DFT results

Within r2SCAN, LiMg3Mn2H12 (P-4m2) is found to have a magnetic moment of 0.17 μB per atom.
MnFeRuSb (No. 216) was studied in r2SCAN, where its largest atomic moment equals 3.59 μB, its magnetisation equals 0.00 T, its size of the spin polarisation at Fermi level equals 0.0 % and its lead of parallel spins over the best other order equals -67 meV per magnetic atom.
VCr4ReAs2 (No. 115) was studied in PBE, where its magnetic moment equals 0.00 μB per atom.
LaCuMgSe3 (No. 63) was studied in HSEsol, where its formation energy equals -1.52 eV per atom.
Within r2SCAN+U, K2V2O5 (No. 123) (remark: the magnetic order is undecided) is found to have a largest atomic moment of 0.85 μB, a magnetisation of 0.20 T, a size of the spin polarisation at Fermi level of 100 % and a lead of parallel spins over the best other order of 1 meV per magnetic atom.
NaYPb (F-43m) was studied in r2SCAN, where its density equals 5.47 g/cm³ and its cohesive energy equals 3.06 eV/atom.
HgFe2TaO6 (No. 2) was studied in r2SCAN+U, where its largest atomic moment equals 3.89 μB, its magnetisation equals 0.00 T and its lead of parallel spins over the best other order equals -103 meV per magnetic atom.
Sr2MnSbO6 (No. 12) was studied in r2SCAN+U, where its calculated band gap equals 0.60 eV.
Within HSE06, Ag3I2Br (No. 47) is found to have a calculated least direct gap of 2.07 eV.
Within r2SCAN+U+rVV10, CsVMoCl6 (No. 156) is found to have a formation energy of -1.61 eV per atom.
Rh5Be4Ge (No. 12) was studied in r2SCAN, where its calculated band gap equals 0.00 eV.
Within r2SCAN, Ti6BeGe2 (No. 189) is found to have a formation energy of -0.48 eV per atom.
Within r2SCAN, CsCr5Te4Se4 (No. 12) is found to have a volume of 25.6 Å³ per atom.
Within HSE06, Na2SiN2 (No. 132) is found to have a calculated band gap of 2.69 eV.
Co3V3O8 (R-3m) was studied in r2SCAN, where its volume equals 10.3 Å³ per atom.
Within r2SCAN, pyrite-type ruthenium ditelluride is found to have a volume of 22.3 Å³ per atom. When it is measured, the volume is 21.75 Å³/atom (diffraction).